First-principles data

When TlNbO₃ [R3m] is calculated with r2SCAN meta-GGA, the average electronic part of the relative permittivity is 6.048 and the polarization-averaged long-wavelength refractive index is 2.459. When KAlGeO₄ [I4̄] is calculated with SevenNet-0+D3(BJ) (machine-learned potential), the Hill-averaged shear modulus G_H is 18.85 GPa, the polycrystalline Young's modulus (Hill) is 50.37 GPa, the c11 is 101.0 GPa, the c12 is 25.72 GPa, the c13 is 37.47 GPa and the c33 is 63.34 GPa. When SrAgSi₃ [I4mm] is calculated with DFT (PBEsol), the heat of formation is -0.28 eV per atom. We ran DFT (PBEsol) on CaMgRh₂N₂ [Fmmm] (remark: without LO-TO splitting) and found that its highest Γ-point phonon frequency is 897 cm⁻¹. We ran PET-OMat-S (machine-learned potential) on MgZrN₂ [R3̄m] (under biaxial strain of -3% in the (0001) plane, other dimensions fixed) and found that its E(ε) − E(0) is 34.77 meV/atom and its ⟨σ_∥⟩ (tension positive) is -17.17 GPa. We ran QSGW on Sr₂HfS₄ [Pbam] (-1% axial strain in the [010] direction) and found that its calculated energy gap is 3.01 eV. We ran PET-OMat-S (machine-learned potential) on InMnSn [P4/nmm] and found that its Hill-averaged shear modulus G_H is 30.45 GPa, its polycrystalline Young's modulus (Hill) is 77.10 GPa, its c11 is 80.76 GPa, its c12 is 41.19 GPa, its c13 is 27.89 GPa and its c33 is 148.6 GPa. When MgThI₄Br₂ [C2/m] is calculated with r2SCAN+rVV10, the calculated energy gap is 3.22 eV. When MgLaAg₂Zn₂ [P3̄m1] is calculated with HISS, the lowest Γ-point phonon frequency excluding acoustic modes (imaginary reported as negative) is 62.37 cm⁻¹. We ran vdW-DF-cx on Au₅Cu [Pmmm] and found that its DOS near E_F (about ±0.2 eV) is 0.284 states/eV per atom. We ran LMBJ on RbBiSTe [R3m] and found that its conduction-band effective mass is 0.24 mₑ. Experiment gives unstrained BP (F-43m) a band gap of 2.2 eV (powder, optical spectroscopy). When c-BP (strained +4.5% in shear between [110] and [001]) is calculated with GFN1-xTB (tight binding), the calculated energy gap is 1.87 eV. When SrHg2In2 [I4/mmm] is calculated with r2SCAN meta-GGA, the lowest Γ-point phonon frequency excluding acoustic modes (imaginary reported as negative) is 31.37 cm⁻¹. When Sc₃InAl₂N₆ [P3m1] is calculated with DFT (PBEsol), the Debye temperature from elastic constants is 800.0 K. When ScMnCuPt [F4̄3m] is calculated with MACE-MPA-0 (machine-learned potential) (remark: without LO-TO splitting), the highest Γ-point phonon frequency is 226 cm⁻¹. When CdPb₃S₄ [Pm3̄m] is calculated with DFT-LDA, the heat of formation is -0.57 eV per atom.